Simulation summary

ScNi2 in Fd-3m, at 2.5 GPa; AM05; average volume per atom 12.9 Å³ per atom; vs experiment: ScNi2 (Fd-3m) at ambient pressure: volume 13.84 Å³/atom (diffraction)
AlAu3O6 in C2/m, +1% uniaxial strain along [010]; PET-OMAD-S (machine-learned potential); average volume per atom 12.1 Å³ per atom
FeIrO4 in I41md; GGA-PBEsol; average volume per atom 9.6 Å³ per atom
CuIr5 in P4/mmm; LAK; average volume per atom 14.3 Å³ per atom
Co3CuPt2 in C2/m, -2.25% isotropic strain within the (001) plane; r²SCAN; average volume per atom 12.4 Å³ per atom
GaPt3Y4 in Pmm2, -2% isotropic strain within the (001) plane; GGA-PBEsol; average volume per atom 21.4 Å³ per atom
TbCuAs2 in P4/nmm, +1.5% biaxial strain in the (001) plane; r²SCAN; average volume per atom 19.0 Å³ per atom; vs experiment: unstrained TbCuAs2 (P4/nmm): volume 18.83 Å³/atom (293 K, diffraction)
Co5IrPt2 in Amm2; MACE-MPA-0 (machine-learned potential); average volume per atom 12.7 Å³ per atom
AlNi4Zr5 in P4/m, ε_[110] = -1.6%, uniaxial; MACE-MPA-0 (machine-learned potential); average volume per atom 17.1 Å³ per atom
NpPd2Si2 in I4/mmm; MACE-MPA-0 (machine-learned potential) (remark: not the ground state); average volume per atom 17.2 Å³ per atom
Bi3Ca7O2 in I4/mmm, +2.4% isotropic strain within the (001) plane; r²SCAN; average volume per atom 25.5 Å³ per atom
Cd5Hg3Se6Te2 in R3m; PET-MAD-S 1.6 (machine-learned potential); average volume per atom 30.7 Å³ per atom
FeIn2S4 in I-4; MACE-MPA-0 (machine-learned potential); average volume per atom 25.1 Å³ per atom
S2Se2Te2TiW2 in P3m1; rev-vdW-DF2; average volume per atom 21.8 Å³ per atom
ZrGe2 (zirconium digermanide) in P6_222; MS1; average volume per atom 17.9 Å³ per atom; vs experiment: ZrGe2 (Cmcm): volume 17.78 Å³/atom (diffraction)
AgAl4Au3O8 in Imm2; MACE-MPA-0 (machine-learned potential); average volume per atom 11.5 Å³ per atom
AgNiRhRu3 in Amm2; GGA-PBEsol; average volume per atom 13.6 Å³ per atom
NbPt2W in Cmmm; SevenNet-l3i5 (machine-learned potential); average volume per atom 15.9 Å³ per atom
AgZn2GaS4 in Aem2; GGA-PBEsol; average volume per atom 20.1 Å³ per atom
C20H12As4S4 in C2/c; r2SCAN+D3(BJ)-ATM; average volume per atom 13.8 Å³ per atom
As2Br2MoW in P3m1, +2% isotropic strain within the (0001) plane; rev-vdW-DF2; average volume per atom 21.0 Å³ per atom
Zn2MnWO6 in P21/c; GGA-PBEsol; average volume per atom 10.5 Å³ per atom
CuHf5Mn4 in P4/mmm; r²SCAN; average volume per atom 16.7 Å³ per atom
Ga2Al2PSb3 in P1, P1 order with 50% unlike pairs; GGA-PBEsol; average volume per atom 26.5 Å³ per atom
Sc2Se4SnTe in P1; GGA-PBEsol; average volume per atom 30.4 Å³ per atom
Fr2HfF6 in P-3m1; GGA-PBEsol; average volume per atom 20.1 Å³ per atom
CoFeGaV in P4_222; r²SCAN (remark: doubtful: the cells may be in different spin or electronic states, so their differences needn't come from the stated change); average volume per atom 11.9 Å³ per atom
Mn5Fe2Ni7 in P4/mmm, +1.2% biaxial strain in the (001) plane; r²SCAN; average volume per atom 12.4 Å³ per atom
Ga5NiU in P4/mmm; GGA-PBEsol (remark: not the ground state); average volume per atom 16.7 Å³ per atom; vs experiment: volume 17.32 Å³/atom (diffraction)
L12 Pt3V; HSE06; average volume per atom 14.9 Å³ per atom; vs experiment: volume 14.59 Å³/atom (diffraction)
RbCaF3 (rubidium calcium fluoride) in Pm-3m; SevenNet-0 (machine-learned potential); average volume per atom 18.5 Å³ per atom; vs experiment: volume 17.56 Å³/atom (diffraction)
RhSn2 in Cmce, ε_[100] = -1%, uniaxial; HSE12; average volume per atom 20.0 Å³ per atom; vs experiment: unstrained RhSn2 (I4/mcm): volume 19.37 Å³/atom (diffraction)